First-principles data

Q: What does PBE give for zinc(II) selenide in I-4m2, #119 (with the lattice vectors of MnSe)?
A: The bulk modulus B is 48 GPa.
Experiment gives unstrained ZnSe (F-43m) a bulk modulus of 61.8 GPa.

Q: What does PBEsol give for a nanosheet of ordered W0.5Mo0.5Se2 (uniaxially strained by +2.25% along a shortest lattice vector)?
A: The electron effective mass is 0.42 m_e.

Task: estimate the PBE result for In3P2As in P3m1, #156 (P3m1 ordered phase, 17% dissimilar pairs) (remark: doubtful: it includes the strain energy of another functional's geometry).
Answer: energy per atom referenced to the P3m1-ordered phase with 33% unlike pairs -0.729 meV atom⁻¹

Q: What does PBE give for AlInO3 in R32, #155?
A: The enthalpy of formation is -2.15 eV per atom.

Q: What does PBE give for tetragonal zirconium oxide sulfide in P4/nmm, #129 (-1% [110] uniaxial strain) (remark: without LO-TO splitting)?
A: The ω_max(Γ) is 564 1/cm.

Q: What does PBE+D3(BJ) give for GaAlAsSb in Cm (remark: doubtful: it includes the strain energy of another functional's geometry)?
A: The enthalpy of formation is -0.18 eV per atom.

Q: What does PBEsol give for PbSbCl in P3m1, #156?
A: The mass density is 6.472 g/cm^3, the ⟨dNN⟩ is 3.022 Å, the a-axis length is 4.538 Å, the unit cell dimension c is 5.241 Å and the Pb-site bond length averaged over the 6 nearest neighbours is 3.083 Å.

Task: estimate the HSE03 result for Na2VAlO4 in C2/m (spins ferromagnetic).
Answer: magnetic moment 0.25 μB/atom

Q: What does PBEsol give for a nanosheet of ordered WS1.5Se0.5 (with the lattice vectors of Re2S3Se)?
A: The calculated minimum direct band gap is 1.734 eV.

Task: estimate the PBE result for Al2LuYO6 in P-3m1, #164 ((10-10) plane strained biaxially by +0.8%).
Answer: calculated Eg 3.43 eV

Q: What does PBEsol give for Sn2WFe in P2_1, #4 (+2.4% biaxial strain in (010), no Poisson relaxation)?
A: The magnetic moment is 0.55 μB/atom.

Task: estimate the r2SCAN result for In2Ga4As5Sb in P3m1 (+1% uniaxial strain along [11-20]).
Answer: avg. transverse strain εT -0.235 %

Q: What does LDA give for silver cobaltite in R-3m, #166?
A: The volume is 10.1 Å3/atom.

Task: estimate the r2SCAN result for cubic zirconium oxide in Fm-3m, #225.
Answer: electron effective mass 0.85 m_e

Task: estimate the revPBE result for iron(II) chloride in C2/m, #12 (remark: not the ground state).
Answer: calculated Eg 0.00 eV

Task: estimate the PBE result for GaTaC2 in P63mc.
Answer: volume 14.0 Å3/atom

Q: What does GLLB-SC give for Mo4S6SeTe in Pm (at 4 GPa)?
A: The hole effective mass mh* harmonically averaged over directions is 0.621 m_e.

Q: What does LAK give for SnHfSi2O8 in I-4, #82 (remark: doubtful)?
A: The hole effective mass mh* harmonically averaged over directions is 1.681 m_e.

Task: estimate the LAK result for AlInCO in P3m1, #156 ((0001) plane strained biaxially by +1.2%) (remark: doubtful: the average over energy may be far from the value at the Fermi level itself, and can even change the other way).
Answer: electronic density of states near the Fermi level (within about 0.2 eV) 0.076 states/eV per atom

Task: estimate the LAK result for Zn3Pb2S4Se in Imm2, #44.
Answer: volume 26.4 Å3/atom

Q: What does PBEsol give for LiLaCdP2 in Pmmm (at 10 GPa)?
A: The a-axis length is 3.822 Å, the length of lattice vector b is 3.976 Å, the unit cell dimension c is 5.645 Å, the mass density is 6.198 g/cm^3, the ⟨dNN⟩ is 2.538 Å and the minimum first-shell coordination distance d_min of Cd is 2.605 Å.

Q: What does PET-OMAD-S (machine-learned potential) give for cubic perovskite cesium lead trichloride?
A: The Hill shear modulus is 9.89 GPa, the E_Hill is 26.25 GPa, the second-order elastic constant C11 is 59.46 GPa, the second-order elastic constant C12 is 8.17 GPa, the second-order elastic constant C44 is 4.56 GPa and the ν_VRH is 0.327.
Measurements on it find a shear modulus of 5.67 GPa (cubic perovskite, 323 K, Hill average of single-crystal constants, pulse ultrasonic elastic constants), a C44 of 5.04 GPa (by ultrasound) and a Poisson's ratio of 0.373 (cubic perovskite, single crystal, 323 K, isotropic Hill average from single-crystal elastic constants, ultrasonic pulse).

Q: What does PBEsol give for ordered Cd0.25Zn0.75O in P3m1, #156 ((0001) plane strained biaxially by -1.5%)?
A: The volume is 12.6 Å3/atom.

Task: estimate the PBE result for Pt3SeS5 in P3m1, #156 ((0001) plane strained biaxially by -1.5%).
Answer: calculated Eg 0.31 eV